Computed values

According to r²SCAN, a neutral vacant Pt site (VPt) (site 1 of 5) in Mn3Pt12Sn (space group #123) (32 atoms per supercell) has a density of states within about 0.4 eV of the Fermi level of 0.657 states/eV per atom, a spin polarisation near the Fermi level of 11.55 %, a net spin moment of the cell of 27.14 μB and a largest spin moment on one atom of 4.063 μB.
According to vdW-DF2, SrMnBi2 (space group #5) has a largest spin moment on one atom of 3.556 μB. When SrMnBi2 (I4/mmm) is measured, the ordered moment is 3.75 μB (single crystal, for Mn, 10 K, single-crystal neutron diffraction).
At the LDA level, ZrNbAlC (space group #187) (remark: doubtful: it includes the strain energy of another functional's geometry) shows an energy of formation of -0.7 eV/atom.
At the r2SCAN+SOC level, As substituting for Sn (8-fold site) in Y2Sc4Sn3O2 (space group I4/mmm) (1 in 9) (remark: doubtful: it includes the strain energy of another functional's geometry) shows a substitution energy of -1.4 eV.
At the HSE level, HfV2MoO10 (space group Pmn21) shows a calculated widest gap near the Fermi level of 3.498 eV and a calculated gap between filled and empty levels of 3.498 eV.
At the r²SCAN level, La substituting for Hf in HfV2O7 (space group Pa-3) (1 in 4) (remark: doubtful) shows a substitution energy of 3.1 eV.
According to rSCAN, Na incorporated on the Si sublattice (NaSi) in hexagonal TaSi2 (doped with 16.7% sodium) has a density of states within about 0.4 eV of the Fermi level of 0.433 states/eV per atom.
At the r²SCAN level, C incorporated on the N sublattice (CN) in Ti4SnSiN2 (space group #187) (1 in every 8 substituted) shows a density of states within about 0.4 eV of the Fermi level of 0.531 states/eV per atom.